{"formula": "10H-zinc sulphide", "xc": "r²SCAN", "mean linear thermal expansivity at 1300 K [×10⁻⁶ K⁻¹]": 8.6}
{"formula": "hexagonal InGaO3", "xc": "r²SCAN", "mean linear thermal expansivity at 200 K [×10⁻⁶ K⁻¹]": 4.0, "mean linear thermal expansivity at 300 K [×10⁻⁶ K⁻¹]": 5.6, "mean linear thermal expansivity at 400 K [×10⁻⁶ K⁻¹]": 6.4, "mean linear thermal expansivity at 500 K [×10⁻⁶ K⁻¹]": 6.9, "mean linear thermal expansivity at 700 K [×10⁻⁶ K⁻¹]": 7.3, "mean linear thermal expansivity at 1000 K [×10⁻⁶ K⁻¹]": 7.6}
{"formula": "hP12-WB2", "sg": "P63/mmc", "xc": "r²SCAN", "mean linear thermal expansivity at 100 K [×10⁻⁶ K⁻¹]": 1.8, "mean linear thermal expansivity at 200 K [×10⁻⁶ K⁻¹]": 3.5, "mean linear thermal expansivity at 300 K [×10⁻⁶ K⁻¹]": 4.8, "mean linear thermal expansivity at 400 K [×10⁻⁶ K⁻¹]": 5.6, "mean linear thermal expansivity at 500 K [×10⁻⁶ K⁻¹]": 6.1, "mean linear thermal expansivity at 700 K [×10⁻⁶ K⁻¹]": 6.6, "experiment": "linear thermal expansion coefficient = 4.2 10⁻⁶/K (along c, 300 K, high-temperature X-ray powder diffraction)"}
{"formula": "Ag2GaAlO4", "sg": "P-3m1, trigonal", "xc": "r²SCAN", "mean linear thermal expansivity at 1000 K [×10⁻⁶ K⁻¹]": 10.2, "mean linear thermal expansivity at 1300 K [×10⁻⁶ K⁻¹]": 10.4}